SevenNet-l3i5 (machine-learned potential) predicts that AlBN2 (P3m1) (-2.4% (0001) biaxial strain) has an energy relative to the unstrained cell of 16.58 meV/atom and a mean in-plane stress, positive in tension of -13.94 GPa.
PET-OMat-S (machine-learned potential) gives Ti2BiLaO6 (P4/mmm) (remark: without LO-TO splitting) a top optical phonon of 599 cm-1.
PBE+D3(BJ) predicts that Mo2ZrO8 (P-3m1) (-1.5% (0001) biaxial strain) has a computed smallest direct gap of 3.209 eV.
r2SCAN gives VMnSr2O5 (Ima2) a largest spin moment on one atom of 4.170 μB.
PBE+D3(BJ) predicts that NbSSe (R3m) (+0.8% (0001) biaxial strain) has a density of states within about 0.2 eV of the Fermi level of 0.911 states/eV per atom, a mean Fermi velocity of 2.260 10⁵ m/s, an energy relative to the unstrained cell of 1.576 meV/atom and a mean in-plane stress, positive in tension of 1.713 GPa.
PET-OMAD-S (machine-learned potential) predicts that Ga2BAl3N6 (P31m) (+2% (0001) biaxial strain) has a volume of 10.1 Å³/atom.
PBEsol predicts that VO2 (P42/mnm) (lattice parameters set to SnO2 values) has a net moment of 0.33 μB/atom.
SCAN gives Ta3SbO10 (Pm) a hole mass (harmonic mean over directions) of 2.286 m_e.
CHGNet 0.3.0 (machine-learned potential) gives Pt2ThSi2 (P4/nmm) (-1% (001) biaxial strain) an energy relative to the unstrained cell of 0.948 meV/atom and a mean in-plane stress, positive in tension of -0.801 GPa.
optB88-vdW gives SrC2-I an energy of formation of -0.20 eV/atom. As measured, SrC2 (I4/mmm) has a formation enthalpy of -75 kJ/mol, or -0.259 eV/atom (tetragonal, 298.15 K).
PBE predicts that La2SSe2 (P-6m2) (biaxially strained by -1.5% in the (10-10) plane, cell otherwise fixed) (remark: without LO-TO splitting) has a top optical phonon of 318 cm-1.
HSE06@PBE predicts that Al4Ga2As3Sb3 (Cm) (+1.5% (100) biaxial strain) has a computed band gap of 0.97 eV.
r2SCAN gives VWN2 (R-3m) (at 5 GPa) (remark: doubtful) a density of states within about 0.2 eV of the Fermi level of 0.751 states/eV per atom and a mean Fermi velocity of 3.680 10⁵ m/s.
PET-OMat-S (machine-learned potential) predicts that half-Heusler NiYSb has a volume of 21.4 Å³/atom. Experiment gives it a volume of 20.96 Å³/atom (diffraction).
PBE gives MoW2N3 (R32) (R32 configuration, 67% heteroatomic pairs) a computed band gap of 0.00 eV.
PBE gives ordered Ba0.5Sr0.5HfO3 (P4/mmm) (+2% strain along [010], no Poisson relaxation) a mean electron mass of 0.48 m_e.
PET-MAD-S 1.6 (machine-learned potential) predicts that InHgPt (P3m1) (P3m1 configuration, 33% heteroatomic pairs) has a volume of 22.2 Å³/atom.
PBEsol predicts that LaLiCs2F6 (Fm-3m) has a volume of 17.8 Å³/atom.
PBE predicts that Ti2PbCaO5Se (Amm2) has a density of 5.227 g/cm³, a mean distance to the nearest neighbour of 2.041 Å, a lattice constant a of 3.622 Å, a lattice constant b of 8.966 Å, a lattice constant c of 9.821 Å and a mean distance from the Se site to its 2 nearest neighbours of 2.663 Å.
HSE06 predicts that ordered Hg0.2Zn0.8Se0.8Te0.2 (Imm2) has a computed band gap of 1.31 eV.
r2SCAN+D3(BJ) predicts that ZrSiP2I2 (Pm) (P = 0.5 GPa) has a computed smallest direct gap of 0.923 eV.
PBEsol predicts that InBN2 (R3m) (remark: without LO-TO splitting) has a top optical phonon of 1151 cm-1.
GFN1-xTB (tight binding) gives rutile TiO2 (P42/mnm) (-1.5% (100) biaxial strain) a lowest optical phonon at the zone centre (negative if imaginary) of -144.5 cm⁻¹.
r2SCAN predicts that beta-tridymite SiO2 (P63/mmc) (-2.4% uniaxial strain parallel to [11-20]) has an energy relative to the unstrained cell of 5.158 meV/atom and a uniaxial stress, positive in tension of -3.925 GPa.